Task: estimate the r2SCAN+D3(BJ) result for Hf<sub>2</sub>PtS<sub>6</sub> (space group R-3).
Answer: heat of formation -1.35 eV/atom

Task: estimate the r2SCAN result for Hf<sub>3</sub>S<sub>2</sub>SeTe<sub>3</sub> (space group R3).
Answer: median optical transition energy 2.075 eV

Q: What does LDA give for Ti<sub>2</sub>Sn<sub>3</sub>S<sub>5</sub>Se<sub>5</sub> (space group Cm) (+1.5% biaxial strain in the (001) plane) (remark: doubtful: the gap is so narrow that the bands may be crossed or inverted)?
A: The theoretical energy band gap is 0.11 eV.

Task: estimate the PET-MAD-S 1.6 (machine-learned potential) result for SrCu4Sn2 (space group I4/mcm) (+1.2% biaxial strain in the (001) plane).
Answer: strain energy 2.565 meV per atom and average in-plane stress (tensile positive) 1.824 GPa

Task: estimate the PBEsol result for tin(IV) oxide (SnO<sub>2</sub>) (space group Fd-3m) (+3% shear strain between [110] and [001]) (remark: doubtful).
Answer: direction-averaged hole mass m<sub>h</sub> (harmonic mean) 3.226 m₀

Task: estimate the PBEsol result for Fe<sub>4</sub>Pd<sub>3</sub>Ni (space group I4/mmm) (+0.8% biaxial strain in the (001) plane).
Answer: density of states N(E) averaged over approximately E<sub>F</sub> ± 0.2 eV 0.661 states/eV per atom, degree of spin polarisation around E<sub>F</sub> -56.99 %, largest single-site spin moment (m<sub>max</sub>) 2.828 Bohr magnetons, strain energy 1.371 meV per atom and average in-plane stress (tensile positive) 2.304 GPa

Task: estimate the r2SCAN result for Ti<sub>2</sub>MoGe<sub>6</sub> (space group C222) (on the lattice of V2MoGe6).
Answer: average nearest-neighbor distance ⟨d<sub>NN</sub>⟩ 2.591 Å and mean Ti-site bond distance (CN = 10) 2.705 Å

Q: What does HSE06 give for SnHg<sub>3</sub>Se<sub>4</sub> (space group I4/mmm)?
A: The theoretical energy band gap is 0.00 eV.

Task: estimate the LDA result for tetragonal trizinc diphosphide (+2.4% uniaxial strain along [001]).
Answer: theoretical direct gap E<sub>g</sub>,dir 0.164 eV
When unstrained Zn3P2 (P42/nmc) is measured, the band gap is 1.5 eV.

Q: What does MS1 give for plutonium antimonide (PuSb) (space group Fm-3m)?
A: The heat of formation is -0.70 eV/atom.
In the lab, it shows a formation enthalpy of -150 kJ/mol (298 K).

Q: What does PBEsol+DMFT give for CdMoF<sub>6</sub> (space group P6<sub>3</sub>/mmc) (on the lattice of HgMoF6)?
A: The theoretical energy band gap is 0.58 eV.

Task: estimate the HSE06 result for Sr<sub>2</sub>IrPt<sub>3</sub>Tl<sub>4</sub> (space group P-4m2).
Answer: heat of formation -0.36 eV/atom

Q: What does r2SCAN give for LaAgSe (space group P4/nmm)?
A: The density of states N(E) averaged over approximately E<sub>F</sub> ± 0.2 eV is 0.163 states/eV per atom.

Task: estimate the LAK result for Cs<sub>2</sub>ScI<sub>5</sub> (space group P4/mmm) (-1.5% uniaxial strain along [001]) (remark: doubtful).
Answer: electron effective mass 2.59 m₀

Q: What does r2SCAN give for Bi<sub>2</sub>SeO<sub>6</sub> (space group Ccce)?
A: The median optical transition energy is 6.974 eV.

Q: What does vdW-DF give for Sr2VNbO6 (space group C2/m) (spins ferromagnetic)?
A: The density of states N(E) averaged over approximately E<sub>F</sub> ± 0.4 eV is 0.305 states/eV per atom.

Task: estimate the PBEsol result for Sr<sub>3</sub>SnTe<sub>4</sub> (space group Pmm2) (+2% uniaxial strain along [001]).
Answer: strain energy 1.658 meV per atom and stress along the uniaxial loading direction (positive for tension) 0.811 GPa

Task: estimate the HSE06+D3 result for C10H6S2 (space group P-1).
Answer: electron effective mass 1.54 m₀

Q: What does PBEsol give for LaMoO<sub>4</sub> (space group C2/c)?
A: The V/N is 13.3 Å^3/atom.

Q: What does rVV10 give for C14H14N4O6 (space group P-1) (at 0.5 GPa)?
A: The V/N is 8.6 Å^3/atom.
Experimentally, C14H14N4O6 (P-1) at ambient pressure has a volume of 8.87 Å³/atom (100 K, diffraction).

Task: estimate the vdW-DF-C09 result for Ca2ZnIn2 (space group C2/m).
Answer: theoretical energy band gap 0.00 eV

Q: What does rVV10 give for C<sub>8</sub>H<sub>5</sub>ClN<sub>4</sub> (space group P-1) (remark: doubtful: the cell isn't fully relaxed)?
A: The direction-averaged hole mass m<sub>h</sub> (harmonic mean) is 2.030 m₀.

Task: estimate the OFR2 result for VRuIrSi<sub>3</sub> (space group Pmm2) (remark: doubtful: it includes the strain energy of another functional's geometry).
Answer: heat of formation -0.43 eV/atom

Q: What does HSE06 give for Rb<sub>3</sub>Nb<sub>2</sub>S<sub>11</sub> (space group C2/c) (remark: doubtful: it includes the strain energy of another functional's geometry)?
A: The heat of formation is -0.95 eV/atom.

Q: What does r2SCAN+rVV10 give for ZrCrSb (space group Pnma) (-0.8% uniaxial strain along [010])?
A: The net magnetization is 0.00 Bohr magnetons per atom.

Task: estimate the RS-DDH result for C<sub>10</sub>H<sub>8</sub>N<sub>2</sub> (space group P2<sub>1</sub>/c) (+3% uniaxial strain along [001]).
Answer: theoretical direct gap E<sub>g</sub>,dir 5.824 eV

Task: estimate the BEEF-vdW result for Ni<sub>4</sub>Mo<sub>3</sub>WO<sub>16</sub> (space group C2).
Answer: largest single-site spin moment (m<sub>max</sub>) 1.552 Bohr magnetons

Task: estimate the HSE06 result for NiIn<sub>5</sub> (space group P4/mmm) (remark: doubtful: it includes the strain energy of another functional's geometry).
Answer: energy per atom referenced to the Pmma structure 57.81 meV per atom

Task: estimate the DD-RSH-CAM result for SbSe<sub>2</sub> (space group C2/m) (-2% biaxial strain in the (001) plane).
Answer: theoretical direct gap E<sub>g</sub>,dir 1.305 eV

Task: estimate the r2SCAN+D3(BJ) result for Cs<sub>2</sub>AuSb (space group Cmcm).
Answer: heat of formation -0.62 eV/atom

Task: estimate the EAM (force field) result for Ta<sub>7</sub>Mo (space group I4/mmm) (+1% biaxial strain in the (001) plane).
Answer: V/N 17.8 Å^3/atom

Task: estimate the PBEsol result for Y2CoPtGa4Al8 (space group I4/mmm) (remark: doubtful).
Answer: density of states N(E) averaged over approximately E<sub>F</sub> ± 0.4 eV 0.287 states/eV per atom